Simulation summary

PBE gives Ga5AlN6 [P31m] an atomic volume of 12 Å³/atom.

PBE predicts that CaV2As2 [P-3m1] has an atomic volume of 20 Å³/atom.

MACE-MPA-0 (machine-learned potential) gives Bi2AlFeO6 [R3] (remark: not the ground state) an atomic volume of 12 Å³/atom.

PBEsol predicts that Mg6S5Se [P3m1] (-1% biaxial strain in the (10-10) plane) has an atomic volume of 23 Å³/atom.

PBEsol gives zincblende GeSn an atomic volume of 29 Å³/atom.

rigid-ion Morse (force field) predicts that O4SiSn [Cmmm] (+0.8% biaxial strain in the (001) plane) has an atomic volume of 10 Å³/atom.

Experiment gives La2NiO4 (I4/mmm) a volume of 13.52 Å³/atom (diffraction). PBE predicts that La2NiO4 [I4/mmm] has an atomic volume of 15 Å³/atom.

PBEsol gives CoCu6Ni2Pt3 [Pmm2] (-1.2% biaxial strain in the (100) plane) an atomic volume of 12 Å³/atom.

rev-vdW-DF2 predicts that CaN2 (calcium diazenide) [I4/mmm] has an atomic volume of 13 Å³/atom.

MACE-MPA-0 (machine-learned potential) gives Ga4Mn [Im-3m] (+3.6% biaxial strain in the (001) plane) an atomic volume of 19 Å³/atom.

Measurements on NaPb (I41/acd) find a volume of 31.04 Å³/atom (diffraction). optB88-vdW predicts that NaPb [R-3m] has an atomic volume of 30 Å³/atom.

PBEsol predicts that Hf2O8TiZr [Pm] (+1.5% biaxial strain in the (010) plane) has an atomic volume of 11 Å³/atom.

rev-vdW-DF2 predicts that ReS2Se2Ti [P3m1] has an atomic volume of 20 Å³/atom.

In experiments on CuCr2O4 (I41/amd), the volume is 10.13 Å³/atom (295 K, diffraction). PBEsol predicts that cubic spinel copper chromite has an atomic volume of 10 Å³/atom.

PBE predicts that Mg3Zn5O8 [Pm] (+2% biaxial strain in the (001) plane) has an atomic volume of 13 Å³/atom.

MACE-MPA-0 (machine-learned potential) predicts that CuMn6Pt5 [Pmmm] (-1.6% biaxial strain in the (010) plane) has an atomic volume of 15 Å³/atom.